La6AsP3Se2 (C2), +1.6% biaxial strain in the (100) plane by PET-OMat-S (machine-learned potential) => atomic volume 28.7 Å3/atom
ordered Cd0.4Hg0.4Zn0.2S (R3m), (0001) biaxial strain, ε = -1.5% by r²SCAN+D4 => atomic volume 23.7 Å3/atom
IrTl4O4 (C2/m) by MACE-MPA-0 (machine-learned potential) (remark: doubtful: it relaxed to a cell whose proportions differ from the given one's by over 8%) => atomic volume 23.2 Å3/atom
WTa (P4/nmm) by LDA => atomic volume 16.2 Å3/atom
hcp Zn (P63/mmc), started as Cmcm by PBEsol => atomic volume 14.1 Å3/atom; vs experiment: volume 15.21 Å³/atom (diffraction)
ZrGeO4 (Cmmm), (010) biaxial strain, ε = -0.8% by rigid-ion Morse (force field) => atomic volume 10.9 Å3/atom; vs experiment: unstrained ZrGeO4 (I41/a): volume 10.41 Å³/atom (diffraction)
Zr2AuCu (Cmmm) by r2SCAN => atomic volume 18.5 Å3/atom
Sn2InNi3 (P6/mmm), (0001) biaxial strain, ε = -3% by SG4 => atomic volume 16.1 Å3/atom
LaNbO4 (P2/c) by r2SCAN => atomic volume 13.8 Å3/atom; vs experiment: LaNbO4 (C2/c): volume 13.85 Å³/atom (diffraction)
HgAgNaSiTe4 (I-4) by PBEsol => atomic volume 32.4 Å3/atom
AlAuSiSe4 (I-4) by AM05 => atomic volume 23.8 Å3/atom
TlNaSe2 (R3m) by r2SCAN => atomic volume 25.8 Å3/atom